crystal, space group, case, functional, remark, result, expt.
Cs1 Li1 Te1, No. 62, -, EV93, doubtful, mh* (harmonic average over directions) 3.251 mₑ, -
Al4 Ru5 Ta1, No. 123, -, DFT-r2SCAN, -, ΔHf -0.72 eV/atom, -
ZrGeO4 (zirconium germanate), No. 119, -, PET-OMat-S+D3(BJ) (machine-learned potential), -, "wavenumber of the lowest-lying optical phonon at the Brillouin zone centre (negative if imaginary) 149.4 cm^-1; lattice thermal conductivity at 300 K, averaged over x, y and z 8.587 W/m·K; lattice thermal conductivity κ⊥ (normal to c) at 300 K 9.481 W/m·K; κL,c(300 K) 6.798 W/m·K; directionally averaged lattice thermal conductivity at 300 K without isotope scattering 8.655 W/m·K", -
F6 In1 Y1, No. 225, -, DFT (LDA), -, ΔHf -3.49 eV/atom, -
C1 N3 Ta2 W2, No. 156, -, MACE-MPA-0 (machine-learned potential), -, ΔHf -0.51 eV/atom, -
Be1 Cd2 Te3, No. 156, -, HISS+SOC, -, calculated smallest valence-to-conduction band gap at the same k-point 1.957 eV, -
Al2 Cu1 Rh1, No. 123, -, PET-OMAD-S (machine-learned potential), without LO-TO splitting, highest-frequency Γ mode without LO–TO splitting 364 cm^-1, -
half-Heusler ErPtBi, -, -, rVV10+U, -, N(E) within ~0.2 eV of EF 0.093 states/eV per atom; spin polarisation in the vicinity of the Fermi level -18.41 %; highest spin moment of any atom 3.027 μB, -
CuNb2O6 (copper niobate), No. 2, -, DFT-HSE06, not the ground state; doubtful, electron effective mass 2.42 mₑ, -
Al1 Co2 Ta1, No. 225, biaxially strained by -2.25% in the (001) plane, DFT (LDA), -, calculated bandgap energy 0.00 eV, -
Au5 Sb1 Si1, No. 123, -, DFT-r2SCAN, -, ΔHf 0.06 eV/atom, -
BaSiN2, I-42d, -, QSGW, -, calculated smallest valence-to-conduction band gap at the same k-point 4.366 eV, "BaSiN2 (Cmce): band gap = 4.1 eV (powder, diffuse reflectance)"
Al2 Cu2 Rh1, No. 8, -, DFT-PBEsol, -, N(E) within ~0.2 eV of EF 0.321 states/eV per atom; arithmetic mean of the Voigt and Reuss shear moduli 59.54 GPa; Hill Young's modulus EH 159.1 GPa; free-carrier plasma energy averaged over all directions 5.057 eV; ⟨ρλ⟩ (orientational average) 12.42 10⁻¹⁶ Ω m²; Poisson's ratio (Hill) 0.336, -
Br1 H1 Hg1, No. 1, -, DFT-HSE06, -, calculated bandgap energy 2.67 eV, -
Au3 Li1 Y4, No. 123, -, PET-OMat-S (machine-learned potential), without LO-TO splitting, highest-frequency Γ mode without LO–TO splitting 318 cm^-1, -
Al3P2As, P3m1, at 2 GPa, DFT-r2SCAN, -, ΔV/V0 -2.198 %, -